First-principles data

formula  symmetry  system  experiment  functional  remark  theoretical band gap [eV]
BaNiS3  P63/mmc  -  -  MN12-SX  doubtful  0.8
Ge-III  -  -  -  HSEsol  -  0.9
Po3Bi2  -  sheet, double layer, interlayer rotation 180°, Po–Po eclipsed across the interface  -  HSE06+D3  -  0.5
SrZnIn2Sn  I4mm  -  -  hybrid DFT (HSE06)  -  0.0
KNbO3  Pm-3m  -  -  DD-r²SCANH  -  3.1
MgZnPd6Cu4  P-3m1  2/2 superlattice  -  DFT (PBEsol)  -  0.0
MnCu5  Amm2  -  -  DFT-LDA  not the ground state  0.0
AgGaS2  P-4m2  -  AgGaS2 (chalcopyrite, I-42d): band gap 2.64 eV (298 K, direct)  B3LYP  -  2.1
RhSnPb  Pba2  2/2 superlattice  -  optPBE-vdW  -  0.0
CsAlAsH  P3m1  -  -  DFT (r2SCAN)  -  2.4
Mg2ZnCdSSe3  Cm  1 + 1 superlattice  -  hybrid DFT (HSE06)  -  2.6
FeCoZnSi  P4/mmm  1/1 superlattice  -  hybrid DFT (HSE06)  -  0.0
ErHCl  -  sheet, bilayer, parallel stacking, Cl over H  -  r²SCAN+D3(BJ)  -  0.0
Sr2Sb2O4BrCl  Pm  1/1 superlattice  -  DD-RSH-CAM  -  5.5
perovskite-type RbNbO3  Amm2  -  -  evGW0@PBEsol  -  4.6
CrO2  R3m  -  -  r²SCAN+rVV10  doubtful: the gap is so narrow that the bands may be crossed or inverted  0.1
Mn2FeIr2CoAlGa  Pmm2  1/1 superlattice  -  hybrid DFT (HSE06)  -  0.0
BaPb2  P-3m1  -  -  DFT-LDA  -  0.0
Cd3Hg3S4Se2  P1  1 + 1 superlattice  -  PBEsol+D3  -  0.0
Zn4TeSSe2  P2221  2/2 superlattice  -  GW (G0W0 from HSE06)  doubtful: differences from other cells or methods may come from unequal k-meshes, smearings or other settings  2.5
PbSnSe2  -  sheet  -  DFT (r2SCAN)  -  0.9
BaSrAu2As2  P-6m2  2/2 superlattice  -  optPBE-vdW  -  0.0
Pd3In  Pm-3m  -  -  DFT (PBEsol)  -  0.0
MgGa2Se4  P-42m  -  MgGa2Se4 (defect chalcopyrite-like, tetragonal, I-4): band gap 2.96 eV (powder, 300 K, UV-Vis-NIR diffuse reflectance)  HSEsol  -  2.1
hcp Y  P63/mmc  -  band gap 0 eV (α, a metal, no gap)  r²SCAN+SOC  -  0.0
HfZrCu2SnSiP2  Pmm2  1/1 superlattice  -  hybrid DFT (HSE06)  -  0.0
Sr2HgSn  P4/mmm  -  -  WC  -  0.0
PbAt2  -  sheet, two layers, turned 180°, At over At  -  PBEsol+SOC  -  0.8
K2AlRhSeS3  Cm  1 + 1 superlattice  -  HSEsol  -  2.3
Ga2TeSe  -  sheet, two layers, turned 180°, Se over Ga  -  DFT (r2SCAN)  -  1.4
RbCsKCu3P2  R3m  1/1 superlattice  -  DFT (PBEsol)  -  1.3
BaSrZn4Bi4  P4/mmm  1/1 superlattice  -  hybrid DFT (HSE06)  -  0.0